DFT results

1. orthorhombic Ta₃Se₂ (Aem2, orthorhombic): PBE V/N 24.2 Å3/atom
2. tetragonal TiIr₂Al (P4/mmm, tetragonal): MACE-MPA-0 (machine-learned potential) V/N 14.5 Å3/atom
3. monoclinic ordered Ge₀.₇₅Si₀.₂₅O₂ (C2/m, monoclinic): PBE V/N 9.3 Å3/atom
4. trigonal Mg₃Bi₂: PBEsol V/N 27.5 Å3/atom
5. tetragonal LuNbO₄ (P4̄m2, tetragonal): r2SCAN+D3(BJ)-ATM V/N 11.1 Å3/atom
6. tetragonal LaVO₂S (P4/mmm, tetragonal), pressure: 8 GPa: PBEsol V/N 13.4 Å3/atom
7. trigonal HfSiCSn (P3m1, trigonal): PBE V/N 19.2 Å3/atom
8. cubic CaTiO₃ (Pm3̄m, cubic): WC V/N 11.4 Å3/atom [measured: CaTiO3 (Pnma): volume 11.17 Å³/atom (298 K, diffraction)]